Computed values

MoRu (space group P-6m2), -2.4% biaxial strain in the (0001) plane | PBE (remark: without LO-TO splitting) | highest Γ-point phonon frequency: 150 cm^-1
PdTe2 (space group P-3m1), -2% biaxial strain in the (0001) plane | MACE-MPA-0 (machine-learned potential) (remark: without LO-TO splitting) | highest Γ-point phonon frequency: 159 cm^-1
hcp magnesium (space group P6$_3$/mmc), at 8 GPa | r2SCAN (remark: without LO-TO splitting) | highest Γ-point phonon frequency: 334 cm^-1; vs lab value: Mg (hcp, P63/mmc) at ambient pressure: highest zone-centre phonon = 7.23 THz (290 K, Γ3+ mode, from force-constant fit to measured phonon data)
Pt$_3$Al intermetallic (space group Pm-3m) | EAM (force field) (remark: without LO-TO splitting) | highest Γ-point phonon frequency: 274 cm^-1
vacancy-ordered double perovskite cesium hexachloroplumbate(IV) | PBE (remark: without LO-TO splitting) | highest Γ-point phonon frequency: 248 cm^-1
SiC (space group P-6m2), +2% uniaxial strain along [1-100], other dimensions held | GFN1-xTB (tight binding) (remark: without LO-TO splitting) | highest Γ-point phonon frequency: 840 cm^-1; vs lab value: unstrained SiC (3C (zinc blende), F-43m): highest zone-centre phonon = 797.5 cm⁻¹ (292 K, FTIR reflectance)
TlGaAs2 (space group P4/mmm) | PET-OMat-S (machine-learned potential) (remark: without LO-TO splitting) | highest Γ-point phonon frequency: 132 cm^-1
SnSi7 (space group Pmm2) | PBE (remark: without LO-TO splitting) | highest Γ-point phonon frequency: 488 cm^-1
Ca2SbPO6 (space group Fm-3m), at 8 GPa | MACE-MPA-0 (machine-learned potential) (remark: without LO-TO splitting) | highest Γ-point phonon frequency: 861 cm^-1
Sb2AlP2As (space group P3m1) | PBEsol (remark: doubtful: it relaxed to a cell whose proportions differ from the given one's by over 8%; without LO-TO splitting) | highest Γ-point phonon frequency: 481 cm^-1
AuIn$_2$Sn$_2$ intermetallic (space group I4mm) | PET-OMAD-S (machine-learned potential) (remark: without LO-TO splitting) | highest Γ-point phonon frequency: 116 cm^-1
SbTaN$_2$O (space group Fmmm) | MACE-MPA-0 (machine-learned potential) (remark: without LO-TO splitting) | highest Γ-point phonon frequency: 858 cm^-1